[PBEsol] GaBNP in P3m1, #156, +2.4% isotropic strain within the (0001) plane: electron effective mass m* = 0.23 m₀
[PBEsol] Cu: C44 = 94.63 GPa, Poisson's ratio (Hill) = 0.342, aggregate compressional wave velocity V_P = 5.196 km/s, S-wave velocity of the polycrystalline material = 2.544 km/s, Debye temperature (elastic) = 379.2 K; vs experiment: C44 = 75.4 GPa (cubic, single crystal, 298 K), Poisson's ratio = 0.33 (polycrystal, cast), longitudinal speed of sound = 4700 m/s (typical value), transverse speed of sound = 2245 m/s, or 2.245 km/s (polycrystal, unstressed, polarized perpendicular to later stress axis, EMAR), Debye temperature = 315 K (3-layer polytype, calorimetric, fitted where Cm = half of 3R)
[HSE06] wurtzite ZnS in P63mc, +3% biaxial strain in the (0001) plane: calculated direct gap E_g,dir = 3.314 eV; vs experiment: unstrained ZnS (2H, P63mc): band gap = 3.91 eV (2 K, gap at Gamma)
[EAM (force field)] Al2Cu in P-3m1 (remark: doubtful: it relaxed to a cell whose proportions differ from the given one's by over 8%): volume = 15.2 A^3/atom; vs experiment: Al2Cu (I4/mcm): volume = 14.96 Å³/atom (diffraction)